Simulation summary

- Mg₇Pb (P-6m2, #187): MACE-MPA-0 (machine-learned potential) V/N 23.6 Å³/atom
- NaCl-type ScSe: WC V/N 19.7 Å³/atom [observed: volume = 20.09 Å³/atom (diffraction)]
- LiCdInTe₂Se (Cm, #8): PBEsol V/N 30.5 Å³/atom
- TiPdAl (P63/mmc): SG4 V/N 15.0 Å³/atom
- YPt₂Sn (P6₃/mmc, #194): rMS-RPBEl V/N 20.1 Å³/atom
- Ba3Au4In2 (C2/m), -2.4% uniaxial strain along [010]: PET-OMAD-S (machine-learned potential) V/N 28.1 Å³/atom
- Ta₈V (I4/mmm, #139): PBEsol V/N 17.2 Å³/atom
- CdS (P6₃mc, #186): Stillinger-Weber (force field) V/N 24.8 Å³/atom [observed: CdS (F-43m): volume = 24.81 Å³/atom (diffraction)]